Simulation summary

Task: estimate the GGA-PBEsol result for AuNi2Si (space group Fm-3m).
Answer: volume 12.4 Å³/atom

Q: What does DFT-LDA give for tetragonal Co2ZrSi2 (space group #139)?
A: The volume is 12.9 Å³/atom.

Task: estimate the GGA-PBEsol result for cubic Mg2Si (-3% uniaxial strain along [001]).
Answer: volume 20.6 Å³/atom
In experiments on unstrained Mg2Si (Fm-3m), the volume is 21.22 Å³/atom (diffraction).

Task: estimate the BLYP result for cubic Nb3V (space group #225).
Answer: volume 17.7 Å³/atom